[r²SCAN] YInI₆ [C2] (remark: doubtful): CBM effective mass = 0.79 m0
[GGA-PBEsol] Al₆PAs₅ [P4̄m2], neutral missing As atom (site 1 of 3), 48-site supercell (remark: doubtful): calculated max. energy gap near EF = 0.645 eV
[r²SCAN] CsAgO [I4/mmm], Ni-on-Ag substitution, substitution level 1/12: net spin magnetisation per cell = 1 μ_B, maximum site-projected spin moment = 0.868 μ_B
[HSE] Hf₇Ti₅N₁₆ [Pm]: calculated E_gap = 1.6 eV
[PBEsol+DMFT] Ti₂FeAl₃ [P6₃/mmc], (101̄0) facet, thickness t = 4.4 Å: calculated E_gap = 0.0 eV
[r²SCAN] Pt2Pd7 [P-62m], (10-10) surface, 6.6 Å film: specific surface energy = 1.6 J/m²
[HSE] Mg2Cd2ZnS5 [Imm2], (100) surface, 8.0 Å film: IP = 6.7 eV
[HISS] IrF₄ [Fdd2], (100) facet, thickness t = 9.4 Å: IP = 7.5 eV
[r²SCAN] CuP₂ [P2₁/c]: atomic volume = 16 A^3/atom; vs observed: volume = 16.14 Å³/atom (diffraction)
[GGA-PBEsol] AuGa, (101̄0) surface slab, approx. thickness 10 Å, Pb instead of the outermost Ga: vacuum work function = 3.8 eV
[r2SCAN+D3(BJ)] BeZn2Se2Te [P3m1], (11-20) surface, 6.0 Å film: IP = 5.9 eV
[r²SCAN] YHf₂N₃ [Immm], neutral Hf antisite on the Y site, 30-atom supercell, referenced to the pure elements: E_form = 0.3 eV
[rVV10] CoAsO4 [C2/m], sheet, 1 layer: CBM effective mass = 0.89 m0
[r²SCAN] LiBa3Ta2O9 [P-3m1]: density of electronic states g(E) within roughly 0.4 eV on either side of the Fermi level = 0.634 states/eV per atom
[MACE-MPA-0 (machine-learned potential)] Sc₃InS [Pm3̄m], neutral missing Sc atom, 40-atom supercell, referenced to the pure elements: E_form = 1.1 eV
[vdW-DF-cx] Mn₂Fe₃Pd₃Ni₂ [P4mm], Pt-on-Ni substitution (next to 4 Fe, 4 Mn and 4 Ni), dopant: Pt, 25% (remark: not the ground state): density of electronic states g(E) within roughly 0.4 eV on either side of the Fermi level = 0.879 states/eV per atom, electron spin polarization in an energy window around EF = -45.45 %, net spin magnetisation per cell = 36.49 μ_B, maximum site-projected spin moment = 3.768 μ_B
[r²SCAN] BaGa₂Ge₂ [I4/mmm], (100) facet, thickness t = 17.8 Å: vacuum work function = 3.7 eV
[GGA-PBEsol] SrCaGe [P-62m], (10-10) surface, 20.8 Å film: vacuum work function = 2.3 eV
[GGA-PBEsol] Nb₄Ru₅Co [C2/m]: θD from elastic constants = 411.7 K
[HISS] LiO3 [Imm2], (010) surface, 9.9 Å film: vacuum work function = 7.1 eV
[HISS] V₅Cr₄Zn [P4/mmm], (110) facet, thickness t = 8.2 Å: density of electronic states g(E) within roughly 0.2 eV on either side of the Fermi level = 0.502 states/eV per atom
[r²SCAN] Ni₃Si₄ [C2/m], (010) facet, thickness t = 9.0 Å: avg. NN distance rNN = 2.281 Å, height difference between the highest and lowest nuclei in the film = 7.240 Å, shortest interatomic distance = 2.244 Å
[OFR2] Ga3AlAs4 [R3m], neutral Ga vacancy (site 6 of 6), 48-atom cell, from the pure elements (remark: doubtful: it includes the strain energy of another functional's geometry): E_form = 3.6 eV
[DFT-LDA] SnAsTe₃ [R3m], isolated sheet, N = 3 layers: vacuum work function = 5.1 eV
[GGA-PBEsol] AuSn2 [C2/c], (001) surface, 10.7 Å film: vacuum work function = 4.4 eV
[r²SCAN] Zr₂Ni₂GaSb [I4̄2d], (110) facet, thickness t = 10.5 Å: calculated E_gap = 0.0 eV
[PET-OMat-S (machine-learned potential)] Sr₄Pd₈BiSb₃ [Fmm2]: polycrystalline transverse sound velocity = 1.506 km/s, θD from elastic constants = 173.4 K
[HSE] CdSnAsSb [Cc], (010) surface, 13.4 Å film: IP = 5.1 eV
[HSE] CoAsTe [P2₁3], (001) facet, thickness t = 5.9 Å: calculated lowest direct band-gap energy E_dir = 1.190 eV
[HSE06+D3(BJ)] Ga8TeSe3S4 [P1], Br substituting for Se (site 2 of 3), 1 in 6 (remark: doubtful: it includes the strain energy of another functional's geometry): substitution energy = 1.2 eV
[GGA-PBEsol] Ta2NiGe [P21/m]: θD from elastic constants = 351.7 K
[r2SCAN+SOC] W2B [I4/mcm], N substituting for B, 1 in 8: substitution energy = 3.1 eV